Compound; Space group; Case; Theory; Remark; Result; measured
Ba2P2Pb; Cmc2_1; -; GGA-PBEsol; -; calculated minimum vertical band gap 0.638 eV; -
wurtzite AlN; P63mc; -; RPBE+D4; -; mean atomic volume 10.3 Å3/atom; volume 10.43 Å³/atom (diffraction)
N4TaTiW2; P3m1; -; PET-OMAD-S (machine-learned potential); -; lowest zone-centre optic mode frequency (negative when imaginary) -32.68 cm^-1; -
Li2Mg2O5Sr2; P-3m1; -; GGA-PBE; -; ΔEf -2.35 eV/atom; -
CoFeNi2; Pmm2; -; PET-OMat-S (machine-learned potential); -; ΔEf -0.06 eV/atom; -
ordered Sn0.5Ge0.5TiO4; P3; -; r²SCAN; -; "lattice parameter along the a axis 5.700 Å; cell parameter along the c axis 9.701 Å; density ρ 2.525 g/cc; mean nearest-neighbour (NN) spacing 1.785 Å; shortest bond length from O to its first coordination sphere 1.724 Å; d_max from O to its first coordination shell 1.936 Å"; -
Bi2CaCu2O8Sr2 (Bi2212); I4/mmm; -; PBE+D3(BJ); -; mean atomic volume 14.3 Å3/atom; -
Se4SnZr; -; 2D form; r²SCAN; -; E_vac − EF 6.16 eV; -
CMo2Si; R-3m; -; LDA; doubtful: it includes the strain energy of another functional's geometry; ΔEf -0.14 eV/atom; -
Al2Cu3Ni3; P-4m2; -; GGA-PBEsol; -; mean atomic volume 11.4 Å3/atom; -
CoGe4Ni2Pd; Pm; ε_[100] = -0.75%, uniaxial; GGA-PBEsol; -; "lattice parameter along the a axis 5.429 Å; b-axis lattice constant 3.389 Å; cell parameter along the c axis 5.926 Å; density ρ 8.730 g/cc; mean nearest-neighbour (NN) spacing 2.347 Å; shortest bond length from Pd to its first coordination sphere 2.406 Å"; -
NZr; P6_3/mmc; -; GGA-PBEsol; -; "density of states within about 0.2 eV of the Fermi energy 0.263 states/eV per atom; Voigt–Reuss–Hill shear modulus 156.4 GPa; Young's modulus (Voigt–Reuss–Hill average) 392.1 GPa; elastic stiffness c11 503.3 GPa; elastic stiffness c12 148.0 GPa; elastic stiffness c13 134.3 GPa"; "NZr (cubic rocksalt, Fm-3m): shear modulus 157 GPa; NZr (fcc, Fm-3m): Young's modulus 510 GPa"